CdHgTe2 (R3m, #160), gallium atom occupying a mercury lattice site (Ga(Hg)), site fraction 1/7
functional: LAK
remark: doubtful: it includes the strain energy of another functional's geometry
substitution energy: -0.5 eV

K2PtCl6-type rubidium hexachlorotitanate(IV)
functional: PET-OMat-S (machine-learned potential)
volume: 30 Å³/atom
measured: volume 27.13 Å³/atom (diffraction)

ScCu2InO4 (P-3m1), neutral In-on-Cu antisite, 32-atom cell
functional: DFT-LDA
mean outward shift of the defect site's first shell of neighbours: 0.158 Å
largest shift of a host atom: 0.248 Å

MgHg4Te5 (I-4m2, #119), (100)-oriented surface, 4.6 Å thin film
functional: GGA-PBE
electron affinity: 3.4 eV

MnZnTe2 (R3m, #160)
functional: GGA-PBEsol
remark: not the ground state; doubtful: the moment doesn't fit the electron count, so bands are partly filled on this k-mesh
theoretical gap between filled and empty levels: 0.000 eV

CuPt-ordered In2PAs (R3m, #160), (11-20)-oriented surface, 8.5 Å thin film
functional: PET-MAD-S 1.6 (machine-learned potential)
surface energy: 0.6 J/m2

NbWSe4 (P-6m2, #187), arsenic atom occupying a selenium lattice site (As(Se)) (next to 3 Nb), site fraction 1/16
functional: PET-MAD-S 1.6 (machine-learned potential)
remark: doubtful: it includes the strain energy of another functional's geometry
substitution energy: 1.4 eV

pyrochroite H2MnO2, two-dimensional (2D) nanosheet, 1 monolayer
functional: HSE
remark: not the ground state
largest spin moment on one atom: 4.608 μB

nickel monosilicide (NiSi) (Pmmn, #59), (010)-oriented surface, 9.9 Å thin film
functional: PW91
work function: 4.9 eV
measured: NiSi (Pnma): work function 4.82 eV

hexagonal close-packed lutecium, (0001)-oriented surface, 10.7 Å thin film
functional: r2SCAN+D3(BJ)
density of states within about 0.2 eV of the Fermi level: 2.143 states/eV per atom

CdMnTe2 (R3m)
functional: GGA-PBE
remark: not the ground state
theoretical band gap: 0.4 eV
measured: CdMnTe2 (alloy, F-43m): band gap 2.2 eV (293 K, optical absorption edge)

lead sulphite (PbSO3) (P21/m, #11)
functional: HSE06@PBE
theoretical smallest direct gap: 4.375 eV